DFT results

* OsTh2I2 [R-3m, no. 166]: r2SCAN+rVV10 volume 33 Å³ per atom
* Bi3Sn3Au2Mg [R3m, no. 160]: r²SCAN volume 29 Å³ per atom
* ZrCr3S6 [C2/m, no. 12]: r²SCAN volume 19 Å³ per atom
* thorianite (thorium dioxide): r²SCAN volume 15 Å³ per atom [measured: volume = 14.63 Å³/atom (diffraction)]